{"compound": "nickel-doped tetragonal HfO₂ (space group P42/nmc) with Ni on 3.12% of its cation sites and compensating vacancies on 1.56% of its O sites", "system": "stress-free, Hf₃₁NiO₆₃ SQS supercell, one configuration", "method": "DFT (LDA)", "remark": "not checked against measurements; the tetragonal cell is distorted, and is tetragonal only on average", "pseudocubic lattice parameter, shortest axis [Å]": 5.009, "intermediate axis length of the pseudocubic unit cell [Å]": 5.011, "longest pseudocubic lattice parameter [Å]": 5.094}
{"compound": "amorphous SiC:H dielectric whose H atomic fraction is 42% (represented by Si₄₀C₄₄H₆₀)", "system": "reaction Si-Si + H2 → Si-H + H-Si of one molecule with one Si-Si bond, at one 2.4 Å bond picked as typical, with the attacked Si bonded to 3 C and 1 Si, and the leaving Si to 1 H, 1 C and 2 Si at angles of 106°, 107° and 115° to the bond", "method": "PBE0-D3(BJ) on r2SCAN+rVV10 geometries", "remark": "the glass is a bond-switching model; the highest of 2 saddles; a higher saddle may lie on the way", "calculated gamma-point energy gap of the simulation cell at the TS geometry [eV]": 3.81}
{"compound": "amorphous In-Ga-Zn oxide (In:Ga:Zn = 2:1:1)", "system": "O atom (neighbours In at 2.05 Å (which has 5 O), In at 2.10 Å (5 O), In at 2.12 Å (4 O); 2.32 Å from the defect) at an O vacancy (charge +1; the missing O was bonded to 3 In; nearest metals In at 1.8 Å, In at 2.1 Å, In at 2.3 Å, In at 3.1 Å and Ga at 3.3 Å)", "method": "DFT-r2SCAN", "remark": "not checked against measurements; a learned potential made the glass; it may ionize in a larger cell; this form is never the stable one in HSE06", "Fermi contact coupling A_iso of ¹⁷O [MHz]": -88.0, "oxygen-17 principal hyperfine parameter A of smallest magnitude [MHz]": -81.0, "¹⁷O hyperfine tensor eigenvalue of second-largest magnitude [MHz]": -82.0, "largest-magnitude ¹⁷O A-tensor principal component [MHz]": -100}
{"compound": "c-In₂O₃", "system": "missing In atom paired with In-site Ga, charge 0, spin 1/2, on the In site with 6 O at a mean 2.19 Å and the In site with 6 O at a mean 2.19 Å, about C1 symmetry, nucleus: In with 6 O at 2.09 to 2.49 Å, 2.49 Å from the atom with the most spin", "method": "PBEsol on HSE06 geometries", "C_Q(¹¹⁵In) [MHz]": 258, "Voronoi atomic spin population ρ [electrons]": -0.001}
{"compound": "gas-phase reaction ZnMe(OMe) → Zn(OMe) + Me", "method": "a collision-limit estimate on r2SCAN-D4//PBE0-D3(BJ)", "remark": "not checked against measurements", "upper bound on log10(k∞/s⁻¹) at 200 °C": -14.7, "upper bound on log10(k∞/s⁻¹) at 300 °C": -9.0, "upper bound on log10(k∞/s⁻¹) at 400 °C": -5.0}
{"compound": "wurtzite CdS", "space_group": "P63mc", "system": "Cr on Cd's site", "method": "DD-RSH-CAM", "Cr–S nearest-neighbour bond length for charge +1 [Å]": 2.33, "chromium displacement from the lattice site in the +1 charge state [Å]": 0.11, "Cr–S nearest-neighbour bond length for charge 0 [Å]": 2.45, "chromium displacement from the lattice site in the 0 charge state [Å]": 0.01}
{"compound": "gaseous BMe2(NHEt)", "method": "PBE0-D3(BJ)", "d(B-C), centre to ligand [Å]": 1.577, "d(B-N), centre to ligand [Å]": 1.399, "IAO atomic charge at the B center [e]": 0.34, "q_Bader(B), central atom [e]": 2.06}
{"compound": "Pt₂Si", "space_group": "I4/mmm, No. 139", "system": "(101) slab, outer planes as cut: Pt/Si/Pt/Pt at depths of 0.0/0.8/1.7/3.3 Å, axes: 4.0 × 4.0 × 6.0 Å", "experiment": "Pt2Si (I4/mmm): work function = 5.17 eV (photoemission in ultrahigh vacuum)", "method": "r2SCAN+rVV10//rev-vdW-DF2", "remark": "not checked against measurements", "work function φ [eV]": 5.07}